| compound | space group | system | method | mean atomic volume [Å³/atom] | lab value |
|---|---|---|---|---|---|
| C15 HfV$_{2}$ | - | - | TPSS | 15.9 | volume = 16.87 Å³/atom (diffraction) |
| orthorhombic NbNiSi$_{4}$ | F222 | under 4 GPa pressure | PET-MAD-S 1.6 (machine-learned potential) | 13.1 | - |
| monoclinic ScAl$_{2}$B$_{5}$P$_{8}$ | Cm | - | PET-OMAD-S (machine-learned potential) | 14.6 | - |
| tetragonal CaNi$_{2}$P$_{2}$ | I4/mmm | - | PBE | 14.3 | - |
| monoclinic Pb$_{2}$YInTe$_{5}$ | P2$_{1}$ | - | PBE | 36.2 | - |
| Nb2Co3Si | P63/mmc | - | PBE | 12.9 | - |
| LaLuO3 | P3m1 | - | r2SCAN | 14.6 | - |
| monoclinic B$_{2}$NP | C2/m | - | rVV10 | 12.7 | - |
| hexagonal YAgO$_{3}$ | P6$_{3}$cm | under 16 GPa pressure | PBE | 12.7 | - |
| monoclinic AgPd$_{2}$FeO$_{4}$ | C2/m | biaxially strained by -3% in the (001) plane | PBEsol | 12.0 | - |
| defect chalcopyrite HgAl$_{2}$Te$_{4}$ | - | under 2 GPa pressure | LDA | 28.9 | - |
| orthorhombic MnCo$_{2}$B$_{2}$O$_{6}$ | Pnnm | - | PBE+U | 10.0 | - |